- NiSi [Pmmn], (110) surface, 8.8 Å film: r2SCAN average distance from each atom to its closest neighbor 2.299 Å, film thickness t from the outermost nuclear positions 6.681 Å, minimum nearest-neighbour distance 2.278 Å
- tetragonal CaYPd5Si2 [P4/mmm], La at the Y position, substitution level 1/4: r2SCAN D(E) averaged from about 0.4 eV below to about 0.4 eV above EF 0.460 states/eV per atom
- L12 Fe3Ga [Pm-3m], Be at the Fe position, with 4.17% beryllium: PBEsol unit-cell edge length a 3.588 Å, doped-site bond distance d_avg, averaged over the 12 nearest neighbours 2.513 Å, ΔV_atom/V_atom -0.836 %
- monoclinic Y2CuAl3(010) surface [Cm], 8.9 Å thick film: HSE06 (remark: doubtful) D(E) averaged from about 0.2 eV below to about 0.2 eV above EF 0.437 states/eV per atom
- trigonal Cd7HgSe8 [P3m1], S at the Se position (site 4 of 8), substitution level 1/24: PBE0 computed largest Eg near the Fermi energy 1.861 eV, computed E_gap (HOMO-LUMO) 1.861 eV
- MnCoNi2 [I4/mmm], (100) surface, 6.9 Å film: HSE06 D(E) averaged from about 0.2 eV below to about 0.2 eV above EF 0.232 states/eV per atom, spin polarisation near the Fermi level -15.80 %, largest local magnetic moment (spin contribution) 4.154 μ_B
- rhombohedral Nb2Fe3Co [R-3m], Mn at the Co position, substitution level 1/4: r2SCAN D(E) averaged from about 0.4 eV below to about 0.4 eV above EF 1.015 states/eV per atom, spin polarisation near the Fermi level 22.33 %, total magnetization of the cell 35.74 μ_B, largest local magnetic moment (spin contribution) 2.643 μ_B
- trigonal ZrSn4S2Se8 [P3m1], neutral Se vacancy defect (site 5 of 8), 45 atoms/cell: r²SCAN+D3(BJ) mean radial displacement of the defect's first coordination shell (positive outward) 0.071 Å, largest displacement of a host atom 0.537 Å
- tetragonal Ti4WGe3(101) surface [I4/mcm], 11.3 Å thick film: HSE12s D(E) averaged from about 0.2 eV below to about 0.2 eV above EF 0.532 states/eV per atom
- tetragonal Pt6CuIn [P4/mmm], neutral Pt vacancy defect (next to 4 Cu and 8 Pt), 32-atom supercell, elemental reference states: LDA (remark: doubtful: it includes the strain energy of another functional's geometry) E_form 2.35 eV
- tetragonal Ti4Pd4Zn [I4/mmm]: PBEsol heat of formation -0.49 eV/atom
- CaRu4Sn6 [I-42m]: PBEsol heat of formation -0.29 eV/atom
- tetragonal Ag2HgGeSe4(100) surface [I-42m], 5.9 Å thick film: r2SCAN E_vac − E_VBM 5.89 eV
- HfTiS2Se2 [C2/m], neutral Hf-on-Ti antisite, 36-atom cell, from the pure elements: rVV10 E_form -0.60 eV
- monoclinic HfZr5C3O2 [Cm]: PBEsol heat of formation -1.63 eV/atom
- monoclinic FePd3Ni2 [P2/m]: SevenNet-l3i5 (machine-learned potential) bulk modulus B 169 GPa
- cubic lithium orthotantalate [I-43m], neutral O vacancy defect (next to 5 Li and 1 Ta), 32 atoms/cell: GW (G0W0 from PBE) computed largest Eg near the Fermi energy 3.176 eV, computed E_gap (HOMO-LUMO) 2.710 eV; vs experimental value: undoped Li3TaO4 (alloy, Fm-3m): band gap 4.65 eV
- Ru5Ni2Al7 [P4/mmm], Co substituting for Ru (next to 8 Al, 2 Ni and 4 Ru), 20% Co: HSE06 D(E) averaged from about 0.4 eV below to about 0.4 eV above EF 0.387 states/eV per atom, spin polarisation near the Fermi level 9.73 %, total magnetization of the cell 0.460 μ_B, largest local magnetic moment (spin contribution) 1.169 μ_B
- orthorhombic VHf3NbC5(010) surface [Imm2], 4.5 Å thick film: rev-vdW-DF2 WF 3.51 eV
- tetragonal Sr3Mg2(101) surface [P4/mmm], 12.3 Å thick film: r2SCAN (remark: doubtful) D(E) averaged from about 0.2 eV below to about 0.2 eV above EF 0.923 states/eV per atom
- Hf2Zr2VSe10 [C2/m]: optB88-vdW magnetic moment per atom 0.08 Bohr magnetons per atom
- orthorhombic TiCoAl(001) surface [Cmcm], 10.0 Å thick film: HSE06 WF 4.11 eV
- rhombohedral ZrHgS2(11-20) surface [R-3m], 5.4 Å thick film: HSE06 surface energy σ 0.63 J m⁻²
- tetragonal Pd5Au2Cu [I4/mmm]: r2SCAN unit-cell edge length a 5.509 Å, lattice parameter c 8.008 Å